Task: estimate the r2SCAN meta-GGA result for C14 ScMn2 (spin polarization neglected).
Answer: volume 13.6 Å³/atom

Task: estimate the r2SCAN meta-GGA result for Rb2AgNiF6 (space group Fm-3m).
Answer: volume 14.9 Å³/atom

Q: What does HSE06 hybrid DFT give for NaRuIrO6 (space group P312)?
A: The volume is 13.1 Å³/atom.

Q: What does r2SCAN meta-GGA give for Ti6Ru2Os7Ge5 (space group R3m)?
A: The volume is 14.2 Å³/atom.

Task: estimate the r2SCAN+rVV10 result for Ni5V2O9F3 (space group P1).
Answer: volume 10.7 Å³/atom

Q: What does r2SCAN meta-GGA give for CoNiSi (space group Pnma)?
A: The volume is 10.5 Å³/atom.

Q: What does r2SCAN meta-GGA give for Pb(BF4)2 (space group C2)?
A: The volume is 14.7 Å³/atom.

Task: estimate the GGA-PBE result for NaBaBi (space group P63mc).
Answer: volume 37.2 Å³/atom
As measured, NaBaBi (P-62m) has a volume of 36.16 Å³/atom (diffraction).

Q: What does GGA-PBE give for TiMo (space group Pm-3m)?
A: The volume is 15.8 Å³/atom.

Q: What does r2SCAN+rVV10 give for SrMg2Br6 (space group P-31m)?
A: The volume is 29.6 Å³/atom.

Q: What does r2SCAN meta-GGA give for CuAuSe4 (space group P21/m)?
A: The volume is 22.6 Å³/atom.
In the lab, it shows a volume of 21.67 Å³/atom (diffraction).

Q: What does r2SCAN meta-GGA give for Ca2ReMnH6 (space group Fm-3m)?
A: The volume is 10.0 Å³/atom.

Q: What does r2SCAN+rVV10 give for ErIrSb (space group F-43m)?
A: The volume is 22.6 Å³/atom.

Task: estimate the r2SCAN+U result for BiInO3 (bismuth indate) (space group R3c).
Answer: volume 14.5 Å³/atom
In experiments on BiInO3 (Pna21), the volume is 13.99 Å³/atom (diffraction).

Task: estimate the r2SCAN+U result for KFeOF2 (space group Cm).
Answer: volume 12.9 Å³/atom

Task: estimate the r2SCAN meta-GGA result for Gd2Ni17 (space group R-3m).
Answer: volume 12.3 Å³/atom
As measured, Gd2Ni17 (P63/mmc) has a volume of 13.02 Å³/atom (diffraction).

Q: What does r2SCAN meta-GGA give for Mn2AsSe (space group I41/amd)?
A: The volume is 19.0 Å³/atom.

Task: estimate the r2SCAN meta-GGA result for MgTiTeO6 (space group P42nm).
Answer: volume 10.8 Å³/atom

Task: estimate the r2SCAN meta-GGA result for Na6NbPS8 (space group F-43m).
Answer: volume 40.1 Å³/atom

Q: What does r2SCAN+rVV10 give for ordered Ba0.5Sr0.5I2 (space group Pm)?
A: The volume is 39.2 Å³/atom.

Q: What does r2SCAN meta-GGA give for NiWN2 (space group P63/mmc)?
A: The volume is 9.5 Å³/atom.

Q: What does r2SCAN meta-GGA give for OsAl3 (space group P63/mmc)?
A: The volume is 15.4 Å³/atom.

Q: What does r2SCAN meta-GGA give for Be3BrF5 (space group P1)?
A: The volume is 14.2 Å³/atom.

Q: What does GGA-PBEsol give for CaCdSi2O4(OH)4 (space group P1)?
A: The volume is 9.5 Å³/atom.